When a (11-20) slab of CoNi4Pd2 (R3m, rhombohedral) (5.1 Å thick layer) is calculated with DFT (r2SCAN), the electronic DOS in a window of about ±0.2 eV centered on the Fermi energy is 0.843 states/eV per atom, the spin polarization around the Fermi energy is -60.45 % and the highest spin moment of any atom is 2.166 μ_B.
When SbTeU (P4/nmm, tetragonal) is calculated with PBEsol+SOC, the electronic DOS in a window of about ±0.2 eV centered on the Fermi energy is 1.749 states/eV per atom, the highest spin moment of any atom is 1.970 μ_B and the maximum absolute m_orb over all atomic sites is 2.945 μ_B. Experiment gives SbTeU (P4/nmm) an ordered moment of 1.93 μB (tetragonal P4/nmm, single crystal, for U, magnetization).
When the (001) surface of Pd3Cu2 (P4/mmm) (9.0 Å film) is calculated with optB88-vdW (remark: doubtful), the electronic DOS in a window of about ±0.2 eV centered on the Fermi energy is 1.050 states/eV per atom.
We ran DFT (r2SCAN) on a (0001) slab of Ga4Mn3 (R-3m, rhombohedral) (6.5 Å thick layer) and found that its electronic DOS in a window of about ±0.2 eV centered on the Fermi energy is 0.560 states/eV per atom and its spin polarization around the Fermi energy is -34.55 %.
When the (110) surface of Ti5Fe4Rh (P4/mmm) (8.3 Å film) is calculated with DFT-PBEsol, the electronic DOS in a window of about ±0.2 eV centered on the Fermi energy is 0.795 states/eV per atom and the highest spin moment of any atom is 0.252 μ_B.
When a slab cut parallel to the (110) plane of AlGd (ca. 8 Å thick, outermost aluminum exchanged for indium) is calculated with PBEsol+SOC, the electronic DOS in a window of about ±0.2 eV centered on the Fermi energy is 1.417 states/eV per atom, the highest spin moment of any atom is 6.909 μ_B and the maximum absolute m_orb over all atomic sites is 0.097 μ_B.
We ran HSE12s on MgCu2Zn4 (I4/mmm) and found that its electronic DOS in a window of about ±0.2 eV centered on the Fermi energy is 0.264 states/eV per atom.
When Ag2AlCu4 (R3m, rhombohedral) is calculated with rVV10, the electronic DOS in a window of about ±0.2 eV centered on the Fermi energy is 0.300 states/eV per atom.
We ran hybrid DFT (HSE06) on the (0001) surface of Pt2AuAg3 (P-3m1) (21.2 Å film) (remark: doubtful) and found that its electronic DOS in a window of about ±0.2 eV centered on the Fermi energy is 0.281 states/eV per atom.
We ran WC on a (110) slab of Ag8Sb (I4/mmm, tetragonal) (12.3 Å thick layer) and found that its electronic DOS in a window of about ±0.2 eV centered on the Fermi energy is 0.323 states/eV per atom.
We ran SOGGA on a (001) slab of Al8Ir2Rh (Immm, orthorhombic) (5.7 Å thick layer) and found that its electronic DOS in a window of about ±0.2 eV centered on the Fermi energy is 0.359 states/eV per atom.
When the (11-20) surface of Au6AgSn8 (R-3) (8.1 Å film) is calculated with HISS (remark: doubtful), the electronic DOS in a window of about ±0.2 eV centered on the Fermi energy is 0.321 states/eV per atom.
When a (11-20) slab of CoNi3 (R-3m, rhombohedral) (3.7 Å thick layer) is calculated with DFT (r2SCAN), the electronic DOS in a window of about ±0.2 eV centered on the Fermi energy is 0.998 states/eV per atom, the spin polarization around the Fermi energy is -70.53 % and the highest spin moment of any atom is 2.093 μ_B.
When a (001) slab of AlSe2Y3 (Immm, orthorhombic) (6.3 Å thick layer) is calculated with BLYP (remark: doubtful: the average over energy may be far from the value at the Fermi level itself, and can even change the other way), the electronic DOS in a window of about ±0.2 eV centered on the Fermi energy is 0.509 states/eV per atom.
We ran r2SCAN+rVV10 on CoNi2Si3V3 (P3m1, trigonal) and found that its electronic DOS in a window of about ±0.2 eV centered on the Fermi energy is 0.780 states/eV per atom.
When the (110) surface of Nb3In (P4/mmm) (12.0 Å film) is calculated with DFT (r2SCAN), the electronic DOS in a window of about ±0.2 eV centered on the Fermi energy is 0.823 states/eV per atom.
We ran DFT-PBEsol on a (101) slab of Fe4RhZr5 (P4/mmm, tetragonal) (6.2 Å thick layer) and found that its electronic DOS in a window of about ±0.2 eV centered on the Fermi energy is 1.058 states/eV per atom, its spin polarization around the Fermi energy is -15.93 % and its highest spin moment of any atom is 2.265 μ_B.
We ran DFT (r2SCAN) on CuRbTe3 (C2/c, monoclinic) (remark: doubtful) and found that its electronic DOS in a window of about ±0.2 eV centered on the Fermi energy is 0.262 states/eV per atom.
When a (100) slab of GeLaTa (P4/nmm, tetragonal) (6.1 Å thick layer) is calculated with DFT (r2SCAN), the electronic DOS in a window of about ±0.2 eV centered on the Fermi energy is 1.082 states/eV per atom.
We ran WC on the (100) surface of Ce2Pd2Pb (P4/mbm) (11.7 Å film) and found that its electronic DOS in a window of about ±0.2 eV centered on the Fermi energy is 4.195 states/eV per atom.
We ran N12 on the (110) surface of HfPd2Ag (P4/mmm) (7.2 Å film) (remark: doubtful) and found that its electronic DOS in a window of about ±0.2 eV centered on the Fermi energy is 0.434 states/eV per atom.
We ran hybrid DFT (HSE06) on a (11-20) slab of CuPt3 (R-3m, rhombohedral) (4.1 Å thick layer) and found that its electronic DOS in a window of about ±0.2 eV centered on the Fermi energy is 0.782 states/eV per atom.
When a (10-10) slab of delafossite O2PdRh (3.5 Å thick layer) is calculated with HISS, the electronic DOS in a window of about ±0.2 eV centered on the Fermi energy is 0.533 states/eV per atom.
When a slab cut parallel to the (110) plane of La4Sc (around 8 Å thick, {100} surface in the parent cubic setting, substitutional Lu on the outermost La sites) is calculated with DFT (r2SCAN), the electronic DOS in a window of about ±0.2 eV centered on the Fermi energy is 2.097 states/eV per atom.